Calculated properties

When L10 CuNi is calculated with LDA (remark: doubtful), the density of states within about 0.2 eV of the Fermi level is 1.083 states/eV per atom.

When CsCl-type AlRh is calculated with PBE, the density of states within about 0.2 eV of the Fermi level is 0.288 states/eV per atom.

When the (010) facet of FeCo in Cmmm (t_film = 10.0 Å) is calculated with PBEsol, the density of states within about 0.2 eV of the Fermi level is 0.892 states/eV per atom, the spin polarisation near the Fermi level is -66.39 % and the largest spin moment on one atom is 2.804 μB.

When the (0001) facet of C40 NbSi2 (t_film = 6.6 Å) is calculated with PBEsol, the density of states within about 0.2 eV of the Fermi level is 0.886 states/eV per atom.

We ran PBE on MnCdSSe in R3m (remark: not the ground state; doubtful) and found that its density of states within about 0.2 eV of the Fermi level is 0.118 states/eV per atom and its spin polarisation near the Fermi level is 55.89 %.

When the (110) facet of fcc Hf (t_film = 14.0 Å) is calculated with PBEsol, the density of states within about 0.2 eV of the Fermi level is 1.382 states/eV per atom.

We ran rVV10 on a free-standing 2D crystal of NbTa3S8 in P-3m1 (3 layers thick) (remark: doubtful) and found that its density of states within about 0.2 eV of the Fermi level is 0.527 states/eV per atom.

When a free-standing 2D crystal of SnTiSe4 in Pmn21 (4 layers thick) is calculated with optB88-vdW, the density of states within about 0.2 eV of the Fermi level is 0.347 states/eV per atom.

When BaCr2As2 (I4/mmm) is measured, the ordered moment is 1.88 μB (ThCr2Si2 type tetragonal, for Cr, 2 K, powder neutron diffraction). We ran r2SCAN on BaCr2As2 in I4/mmm (remark: not the ground state) and found that its density of states within about 0.2 eV of the Fermi level is 0.660 states/eV per atom, its spin polarisation near the Fermi level is -15.23 % and its largest spin moment on one atom is 2.509 μB.

When Mo2Nb in Fmmm is calculated with PW91, the density of states within about 0.2 eV of the Fermi level is 0.543 states/eV per atom and the mean Fermi velocity is 7.793 10⁵ m/s.

We ran r2SCAN on α-Ta2C in P-3m1 and found that its density of states within about 0.2 eV of the Fermi level is 0.226 states/eV per atom.

We ran PBEsol on the (10-10) facet of TiS in P63/mmc (t_film = 11.3 Å) and found that its density of states within about 0.2 eV of the Fermi level is 0.871 states/eV per atom.

We ran LDA on AlZnMn2 in P4/mmm and found that its density of states within about 0.2 eV of the Fermi level is 0.715 states/eV per atom, its mean Fermi velocity is 3.579 10⁵ m/s, its spin polarisation near the Fermi level is -43.68 % and its largest spin moment on one atom is 2.515 μB.

When CoCu4 in C2/m is calculated with PBEsol, the density of states within about 0.2 eV of the Fermi level is 0.739 states/eV per atom, the spin polarisation near the Fermi level is -54.14 % and the largest spin moment on one atom is 1.407 μB.

When the (10-10) facet of MnCo in R-3m (t_film = 4.2 Å) is calculated with PBE (remark: doubtful), the density of states within about 0.2 eV of the Fermi level is 1.824 states/eV per atom.

We ran optB88-vdW on the (10-10) facet of stage-1 LiC6 (t_film = 7.5 Å) and found that its density of states within about 0.2 eV of the Fermi level is 0.305 states/eV per atom.

We ran PW91 on the (100) facet of CoFeCaAs2 in I-4m2 (t_film = 5.8 Å) (remark: doubtful: the cell's symmetry or starting geometry may have kept it from a lower structure) and found that its density of states within about 0.2 eV of the Fermi level is 0.941 states/eV per atom.

When IrLaGe3 in I4mm is calculated with PBEsol, the density of states within about 0.2 eV of the Fermi level is 0.294 states/eV per atom.

When the (110) surface of CsCl-type RuSi in Pm-3m (4.2 Å film) is calculated with PW91, the density of states within about 0.2 eV of the Fermi level is 0.752 states/eV per atom.

When the (100) facet of AlNaGe in P4/nmm (t_film = 10.4 Å) is calculated with PBEsol, the density of states within about 0.2 eV of the Fermi level is 0.180 states/eV per atom.

When the (11-20) surface of TaPbS2 in P63/mmc (6.8 Å film) is calculated with PBEsol (remark: doubtful), the density of states within about 0.2 eV of the Fermi level is 0.308 states/eV per atom.

We ran revPBE+D3(BJ) on the (11-20) facet of Sr2Ag2AsPb in P-6m2 (t_film = 9.4 Å) and found that its density of states within about 0.2 eV of the Fermi level is 0.675 states/eV per atom.

When the (11-20) facet of HfTiCN in R3m (t_film = 7.9 Å) is calculated with PBEsol, the density of states within about 0.2 eV of the Fermi level is 0.283 states/eV per atom.

We ran PBE on a thin (10-10)-oriented layer of CuSn (≈7-Å-thick layer) (remark: doubtful) and found that its density of states within about 0.2 eV of the Fermi level is 0.610 states/eV per atom.